## indium manganese zinc fluoride (In2MnZnF6) [#225], biaxially strained by +2% in the (110) plane
PBEsol results
calculated VBM–CBM gap: 1.49 eV

## sodium strontium niobium oxide (NaSr2Nb3O10) [#123]
r2SCAN results
crystallographic density D_x: 4.561 g/cm^3
⟨d_NN⟩: 2.075 Å
lattice parameter a: 3.917 Å
lattice constant c: 15.12 Å
average distance from the Na site to its 8 nearest neighbors: 3.104 Å

## hafnium titanium aluminum boride (HfTi2AlB) [#123]
PBEsol results
incompressibility: 136 GPa

## In4GaAsSb4 [R3m]
HSE06 results
average volume per atom: 32.5 Å3/atom

## AlZnSiN3 [#4]
HSE06 results
average volume per atom: 10.3 Å3/atom

## AlGa2In2As2Sb3 [#8]
LDA results
formation energy from the elements: -0.19 eV atom⁻¹

## CsSnFBr2 [P21/m], at 3 GPa
HSE03+SOC results
calculated minimum direct band gap: 3.413 eV

## HgZnCdSe3 [Cc], +1% uniaxial strain along [010]
HSE06 results
lattice parameter a: 7.307 Å
b-axis lattice constant: 12.89 Å
lattice constant c: 7.298 Å
crystallographic density D_x: 6.282 g/cm^3
⟨d_NN⟩: 2.539 Å
minimum first-shell distance around Zn: 2.475 Å

## potassium barium tantalum oxide (K2BaTa2O7) [#139]
SCAN+rVV10 results
average volume per atom: 14.5 Å3/atom

## A15 IrMo3, ε = +2% along [111], all other strain components zero
HSE06 results
calculated VBM–CBM gap: 0.00 eV
experiment: unstrained IrMo3 (Pm-3n): band gap = 0 eV (a metal, no gap)

## hafnium indium nitride (Hf2In2N) [#166]
r2SCAN results
ρ(300 K): 21.8 μΩ cm

## CdAuAgMgCa [#20]
r²SCAN+SOC results
density of states within about 0.2 eV of the Fermi energy: 0.456 states/eV per atom

## CuAlSiO4 [Imma]
PBEsol+D3(BJ) results
remark: doubtful: the gap is so narrow that the bands may be inverted
electron band mass: 0.37 m0

## barium hafnium arsenide (BaHf2As2) [#139]
LDA results
average volume per atom: 24.2 Å3/atom

## CoNi3Si8 [Pm-3m], -1.5% uniaxial strain along [110]
r2SCAN results
crystallographic density D_x: 5.012 g/cm^3
⟨d_NN⟩: 2.299 Å
minimum first-shell distance around Si: 2.290 Å
maximum first-shell bond length around silicon: 2.324 Å
average transverse strain: 0.447 %

## mercury zinc telluride (HgZn4Te5) [#119], 4 GPa
r2SCAN results
lowest optical phonon frequency at Γ (imaginary shown as negative): 17.10 cm-1

## iron monoaluminide [#74], biaxially strained by +3% in the (001) plane
r²SCAN+rVV10 results
net spin moment: 1.13 μB per atom

## silver hexathiohypodiphosphate [#44]
PBEsol results
lowest optical phonon frequency at Γ (imaginary shown as negative): 44.03 cm-1

## copper gold arsenide (Cu3Au3As2) [#69]
LDA results
hole effective mass (harmonic mean over directions): 0.439 m0

## VHfCS [#187]
PBEsol results
remark: without LO-TO splitting
highest Γ-point phonon frequency: 637 cm-1

## Zn2Be2TeSe3 [#5]
PBEsol results
static dielectric constant κ: 9.6

## Ti-Co-Cu-Sn compound TiCoCuSn [#216]
vdW-DF2 results
incompressibility: 119 GPa

## chalcopyrite CuGaTe2 [I-42d]
PBEsol results
calculated VBM–CBM gap: 0.35 eV
experiment: band gap = 1.2 eV (chalcopyrite, 300 K)

## AlB2-type YB2 [P6/mmm]
LDA results
density of states within about 0.4 eV of the Fermi energy: 0.361 states/eV per atom

## scandium zirconium magnesium nitride (ScZr2MgN) [#123], biaxially strained by +0.8% in the (001) plane
HSE06 results
average volume per atom: 18.3 Å3/atom

## Y-Hf-Zr compound YHfZr2 [#123]
HSE06 results
lowest optical phonon frequency at Γ (imaginary shown as negative): -70.26 cm-1

## TiSi4C5 [#119]
PET-OMAD-S (machine-learned potential) results
remark: without LO-TO splitting
highest Γ-point phonon frequency: 870 cm-1

## manganese cobalt fluoride (MnCoF6) [#148]
HSE06 results
remark: not the ground state
calculated VBM–CBM gap: 2.65 eV

## ZnAgCuSiSTe3 [#1]
rMGGAC results
calculated minimum direct band gap: 1.024 eV

## Rh2CuAl [Fm-3m]
HSE06 results
lowest optical phonon frequency at Γ (imaginary shown as negative): 192.3 cm-1

## NaGaO2 [R-3m], +3% biaxial strain in the (0001) plane, other dimensions held
LDA results
strain energy per atom: 21.36 meV/atom
half-trace of the in-plane stress tensor (compression negative): 10.72 GPa

## AlGa4PSb4 [#160]
WC results
average volume per atom: 27.4 Å3/atom